First-principles data

PBEsol run on ordered Sc0.875Ga0.125N [P-6m2] finished: volume = 12.9 Å³/atom
Stillinger-Weber (force field) run on Zn6STe5 [P-4m2] finished: volume = 26.8 Å³/atom
Stillinger-Weber (force field) run on wurtzite gallium nitride, +2.4% uniaxial strain along [1-100] finished: volume = 11.6 Å³/atom; vs observed: unstrained GaN (P63mc): volume 11.52 Å³/atom (diffraction)
GFN1-xTB (tight binding) run on W2SSe3 [P-6m2], -2% uniaxial strain along [11-20] finished: volume = 18.1 Å³/atom
PBE run on RbCs4Cl3Br2 [P4/mmm] finished: volume = 38.1 Å³/atom
PBEsol run on IrNi3GeSi3 [Pm] finished: volume = 12.9 Å³/atom
LDA run on PbZrO2Se [P4/mmm] finished: volume = 18.1 Å³/atom
rev-vdW-DF2 run on Ge2SbGaTe5 [P3m1], -1.5% biaxial strain in the (0001) plane finished: volume = 27.9 Å³/atom
LDA run on Y2TaNbO8 [P2], at 4 GPa finished: volume = 11.5 Å³/atom
rVV10 run on A15 V3Pb finished: volume = 16.1 Å³/atom; vs observed: volume 15.04 Å³/atom (diffraction)
PBEsol+D3 run on ordered Ga0.75Al0.25N [P3m1] finished: volume = 11.4 Å³/atom
r2SCAN run on zirconium silicate (ZrSiO4) [C2/m] finished: volume = 12.2 Å³/atom; vs observed: ZrSiO4 (I41/amd): volume 10.93 Å³/atom (diffraction)
optB86b-vdW run on AuGaAl [F-43m] finished: volume = 18.5 Å³/atom
PBEsol run on BaPd2CTe [P4mm], -2% biaxial strain in the (001) plane finished: volume = 20.3 Å³/atom
PBEsol run on copper gallium sulfide (CuGaS2) [P3m1], +2% biaxial strain in the (0001) plane finished: volume = 19.3 Å³/atom; vs observed: unstrained CuGaS2 (I-42d): volume 18.75 Å³/atom (diffraction)
optB88-vdW run on ordered ZnS0.5Se0.5 [R3m] finished: volume = 21.5 Å³/atom
PET-OMat-S (machine-learned potential) run on ZrNbN2 [P-6m2] finished: volume = 13.5 Å³/atom
PET-MAD-S 1.6 (machine-learned potential) run on MgZn2O3 [P-3m1], at 6 GPa finished: volume = 9.3 Å³/atom
rev-vdW-DF2 run on AgBiSeCl2 [Cmcm] finished: volume = 25.4 Å³/atom
PBE run on GeSi4C4Sn [Imm2], +2% biaxial strain in the (001) plane finished: volume = 13.4 Å³/atom
MACE-MPA-0 (machine-learned potential) run on KLaHfSnO6 [P4mm], +2.4% biaxial strain in the (001) plane finished: volume = 14.4 Å³/atom
SevenNet-l3i5 (machine-learned potential) run on NbSe2F [P4/mmm] finished: volume = 26.4 Å³/atom
PET-OMat-S (machine-learned potential) run on ordered Si0.5Ge0.5 [R-3m] finished: volume = 22.0 Å³/atom
PBEsol run on BaPbTi2O6 [P4/mmm], -1% biaxial strain in the (110) plane finished: volume = 12.2 Å³/atom